Calculated properties

Task: estimate the MACE-MPA-0 (machine-learned potential) result for InGaPAs [P3m1] (remark: without LO-TO splitting).
Answer: highest zone-center phonon frequency 299 cm-1

Task: estimate the rVV10 result for WTe$_2$ (tungsten ditelluride) [R3m] (remark: without LO-TO splitting).
Answer: highest zone-center phonon frequency 226 cm-1

Experimentally, Si0.5Ge0.5 (diamond-type random alloy, Fd-3m) has a highest zone-centre phonon of 490 cm⁻¹ (film, 300 K, Raman scattering).
Q: What does PET-OMAD-S (machine-learned potential) give for zinc-blende SiGe [F$\bar{4}$3m] (-0.75% (001) biaxial strain) (remark: without LO-TO splitting)?
A: The highest zone-center phonon frequency is 409 cm-1.

Q: What does rigid-ion Morse (force field) give for strontium aluminum titanium oxide (SrAl$_2$TiO$_6$) [I$\bar{4}$2m] (remark: doubtful: it relaxed to a cell whose proportions differ from the given one's by over 8%; without LO-TO splitting)?
A: The highest zone-center phonon frequency is 877 cm-1.

Q: What does RPBE give for MgAlCH [P4/mmm] (+1.5% strain along [110], no Poisson relaxation) (remark: without LO-TO splitting)?
A: The highest zone-center phonon frequency is 889 cm-1.

Task: estimate the r2SCAN meta-GGA result for a 2D form of H$_2$ZnO$_2$ (biaxial strain ε$_∥$ = +1%) (remark: without LO-TO splitting).
Answer: highest zone-center phonon frequency 3863 cm-1

In experiments on unstrained Sb (rhombohedral beta-antimony, R-3m), the highest zone-centre phonon is 150.1 cm⁻¹ (Raman microscopy).
Task: estimate the SevenNet-l3i5 (machine-learned potential) result for rhombohedral antimony [R$\bar{3}$m] (uniaxial strain ∥ [1$\bar{1}$00]: -0.75%) (remark: without LO-TO splitting).
Answer: highest zone-center phonon frequency 151 cm-1

Q: What does PET-OMAD-S (machine-learned potential) give for anti-CdI2-type dititanium oxide (-1.5% (0001) biaxial strain) (remark: without LO-TO splitting)?
A: The highest zone-center phonon frequency is 527 cm-1.

Q: What does MACE-MPA-0 (machine-learned potential) give for Hf$_2$SnGeO$_8$ [Cmmm] (remark: without LO-TO splitting)?
A: The highest zone-center phonon frequency is 750 cm-1.

In the lab, GaAs (P63mc) shows a highest zone-centre phonon of 267 cm⁻¹ (nanostructure, Raman scattering at room temperature).
Task: estimate the DFT (PBE) result for wurtzite gallium arsenide [P6$_3$mc] (remark: without LO-TO splitting).
Answer: highest zone-center phonon frequency 258 cm-1

Q: What does DFT (PBE) give for NaLiClBr [R3m] (remark: without LO-TO splitting)?
A: The highest zone-center phonon frequency is 289 cm-1.

Q: What does rVV10 give for InGa3S4 [P3m1] (on the lattice of InGa3Se4) (remark: without LO-TO splitting)?
A: The highest zone-center phonon frequency is 295 cm-1.

Q: What does MACE-MPA-0 (machine-learned potential) give for barium zirconium tin oxide (Ba$_2$ZrSnO$_6$) [P4/mmm] (remark: without LO-TO splitting)?
A: The highest zone-center phonon frequency is 687 cm-1.

Task: estimate the MACE-MPA-0 (machine-learned potential) result for Si$_6$Ge$_5$Sn [P3m1] (remark: without LO-TO splitting).
Answer: highest zone-center phonon frequency 410 cm-1

Task: estimate the PET-OMAD-S (machine-learned potential) result for sodium gold chloride (NaAuCl$_2$) [Amm2] (remark: without LO-TO splitting).
Answer: highest zone-center phonon frequency 200 cm-1

Experiment gives unstrained SiC (3C (zinc blende), F-43m) a highest zone-centre phonon of 797.5 cm⁻¹ (292 K, FTIR reflectance).
Q: What does DFT (PBEsol) give for 3C-silicon carbide ((001)-plane biaxial strain: +1%, cell clamped out of plane) (remark: without LO-TO splitting)?
A: The highest zone-center phonon frequency is 769 cm-1.

Q: What does DFT-LDA give for InTe (indium monotelluride) [P$\bar{6}$m2] (remark: without LO-TO splitting)?
A: The highest zone-center phonon frequency is 214 cm-1.

Task: estimate the MACE-MPA-0 (machine-learned potential) result for ScInN2 [R-3m] (-2% biaxial strain in the (10-10) plane) (remark: without LO-TO splitting).
Answer: highest zone-center phonon frequency 518 cm-1

Q: What does PET-MAD-S 1.6 (machine-learned potential) give for GeYSbS4 [I-4m2] (remark: without LO-TO splitting)?
A: The highest zone-center phonon frequency is 257 cm-1.

Q: What does PET-OMat-S (machine-learned potential) give for Cd$_5$S$_2$Se$_2$Te [I$\bar{4}$m2] (uniaxial strain ∥ [001]: -1.5%) (remark: without LO-TO splitting)?
A: The highest zone-center phonon frequency is 249 cm-1.

Experiment gives CsBr (Pm-3m) a highest zone-centre phonon of 76.39 cm⁻¹ (measured phonon dispersion).
Q: What does PBE+D3(BJ) give for NaCl-type cesium bromide (remark: without LO-TO splitting)?
A: The highest zone-center phonon frequency is 73 cm-1.

Task: estimate the rev-vdW-DF2 result for L10 CoNi (remark: without LO-TO splitting).
Answer: highest zone-center phonon frequency 272 cm-1

Task: estimate the PET-OMAD-S (machine-learned potential) result for GaB2N2Sb [Cm] (remark: without LO-TO splitting).
Answer: highest zone-center phonon frequency 1178 cm-1

Task: estimate the PET-OMAD-S+D3(BJ) (machine-learned potential) result for yttrium scandium gallium nitride (Y$_2$Sc$_4$GaN$_7$) [I4mm] (remark: without LO-TO splitting).
Answer: highest zone-center phonon frequency 690 cm-1